Computed values

According to PET-OMAD-S (machine-learned potential), alpha-Ti (P6_3/mmc) (remark: without LO-TO splitting) has a highest optical phonon frequency at Γ of 228 cm-1.
According to HSE06, Cu3AsTe4 (P-43m) (P = 0.5 GPa) (remark: without LO-TO splitting) has a highest optical phonon frequency at Γ of 203 cm-1.
According to MEAM (force field), C15 TiCo2 (Fd-3m) (+1% biaxial strain in the (110) plane) (remark: without LO-TO splitting) has a highest optical phonon frequency at Γ of 388 cm-1.
According to r2SCAN, GeO2 (Pbca) (fixed TiO2 cell) (remark: without LO-TO splitting) has a highest optical phonon frequency at Γ of 738 cm-1. In experiments on unstrained GeO2 (rutile-type, P42/mnm), the highest zone-centre phonon is 873 cm⁻¹ (300 K, micro-Raman spectroscopy).